Computed values

With CHGNet 0.3.0 (machine-learned potential), we obtain for indium gallium antimonide (InGaSb2) [P3m1] (remark: without LO-TO splitting) a top zone-centre optical mode of 143 1/cm.
Calculations on indium antimonide (InSb) [R-3m] (external pressure of 2 GPa) with r2SCAN yield a computed VBM–CBM gap of 0.00 eV. In experiments on InSb (cubic, F-43m) at ambient pressure, the band gap is 0.18 eV (300 K).
With HSE06@PBE, we obtain for GeSi5C6 [Cm] (with the lattice vectors of PbSi5C6) a computed VBM–CBM gap of 2.29 eV.
With PBE, we obtain for nickel boride (Ni2B) [I4/mcm] ((100) biaxial strain, ε = +1%) a DOS within ~0.2 eV of EF of 0.626 states/eV per atom and a strain energy Es of 2.036 meV atom⁻¹.
With PBE, we obtain for Ni2Ga3 [P-3m1] a volume per atom of 14.2 Å³/atom. Experimentally, Ni2Ga3 (P-3m1) has a volume of 13.89 Å³/atom (diffraction).
With LDA, we obtain for Cd2SeTe [P3m1] a volume per atom of 29.7 Å³/atom.
With PBE+D3, we obtain for β-In2Se3 [R-3m] a volume per atom of 25.8 Å³/atom. When In2Se3 (R-3m) is measured, the volume is 27.85 Å³/atom (diffraction).
Calculations on wurtzite GaAs with GFN1-xTB (tight binding) yield a softest optical mode frequency at q = 0 (negative if unstable) of 46.44 1/cm.
Calculations on half-Heusler MnPtSn [F-43m] with MACE-MPA-0 (machine-learned potential) yield a softest optical mode frequency at q = 0 (negative if unstable) of 144.6 1/cm.
Calculations on bismuth iodide (BiI) [P63/mmc] with PBE+D3(BJ) yield a density ρ of 6.056 g/cm3, an avg. NN distance rNN of 3.173 Å, a length of lattice vector a of 5.789 Å, a c of 6.347 Å and a shortest Bi–X distance (X any atom) of 3.173 Å.
Calculations on intermetallic NdCr4Al8 [I4/mmm] with PBE yield a volume per atom of 15.8 Å³/atom.
With PBE, we obtain for Hf2TiVO8 [C2/m] (-0.8% biaxial strain in the (001) plane) (remark: doubtful) a DOS within ~0.4 eV of EF of 0.247 states/eV per atom and an electron spin polarization in an energy window around EF of 98.50 %.
With rev-vdW-DF2, we obtain for Pb4Se3Te [P4mm] (remark: doubtful: the gap is so narrow that the bands may be inverted) a me* of 0.22 m0.
With r2SCAN+rVV10, we obtain for cubic GeTe [Fm-3m] an E_form of -0.02 eV atom⁻¹. Experiment gives GeTe (R3m) a formation enthalpy of -33.5 kJ/mol.
Calculations on a sheet of Ga2SeTe2 (on the lattice of Sc2SeTe2) with HSE06 (remark: doubtful: this k-mesh is coarse for a metal) yield a work function of 5.42 eV.
With PET-MAD-S 1.6 (machine-learned potential), we obtain for Ge4S7Se [R3m] a volume per atom of 19.9 Å³/atom.
Calculations on sodium chromium oxide (NaCrO2) [C2/m] ((001) biaxial strain, ε = -1.5%) with mBJ yield a magnetic moment per atom of 0.00 μB/atom.
With PBEsol, we obtain for bismuth iron oxide (BiFeO3) [R3c] ((0001) biaxial strain, ε = +1.5%) (remark: not the ground state) a computed VBM–CBM gap of 0.00 eV.
Calculations on YSi2NbO8 [I-4] (-3.6% biaxial strain in the (001) plane) with PBE yield an ε⊥ (normal to the (001) plane) of 3.986 %.
Calculations on barium titanium vanadium sulfide (Ba2TiVS6) [P-3m1] with WC (remark: doubtful: it includes the strain energy of another functional's geometry) yield an E_form of -1.75 eV atom⁻¹.
With GLLB-SC, we obtain for indium gallium selenide (InGaSe2) [P3m1] ((0001) biaxial strain, ε = +0.75%) a mh* (harmonic average over directions) of 0.271 m0.
Calculations on gallium aluminum phosphide (GaAlP2) [P3m1] with BLYP yield a me* of 0.13 m0.
With HSE06@PBE, we obtain for B-Ta2O5 (external pressure of 6 GPa) a computed direct band gap of 5.322 eV. In experiments on Ta2O5 (Amm2) at ambient pressure, the band gap is 4.0 eV (powder, diffuse reflectance).
With r2SCANh, we obtain for CrGeTe3 [R-3] a magnetic moment per atom of 0.60 μB/atom. In the lab, it shows a net moment of 0.6 μB/atom (roughly, at 2 K, by SQUID magnetometry, on a single crystal).
Calculations on TiSnS2Se2 [P3m1] with r2SCAN+rVV10 (remark: doubtful: it includes the strain energy of another functional's geometry) yield an E_form of -0.94 eV atom⁻¹.
With LDA, we obtain for ScSb3SeTe5 [Cm] (remark: doubtful) a me* of 0.23 m0.
Calculations on tantalum tungsten nitride (Ta5WN6) [R3] (external pressure of 6 GPa) with r2SCAN+rVV10 (remark: doubtful) yield a DOS within ~0.4 eV of EF of 0.353 states/eV per atom.
With PBE, we obtain for hexagonal La2O2S ((0001) biaxial strain, ε = -0.75%) a computed direct band gap of 3.168 eV.
Calculations on W3ReS6Se2 [P3m1] with PBE+D3(BJ) yield an E_form of -0.70 eV atom⁻¹.
Calculations on LaAuO2 [R-3m] (at 10 GPa) with r2SCAN yield a softest optical mode frequency at q = 0 (negative if unstable) of 82.67 1/cm, a ⟨ε∞⟩ of 5.021, a polarization-averaged long-wavelength refractive index of 2.241 and a birefringence n∥ − n⊥ relative to the optic axis of -0.074.
Calculations on copper indium tin oxide (CuIn2SnO6) [P-6m2] with PBE yield a magnetic moment per atom of 0.11 μB/atom.
With PBEsol, we obtain for Lu4Sb3P [Pm-3m] (remark: doubtful) a polycrystalline longitudinal sound velocity of 3.933 km/s, a S-wave velocity of the polycrystalline material of 2.329 km/s and a Debye temperature derived from elastic moduli of 261.6 K.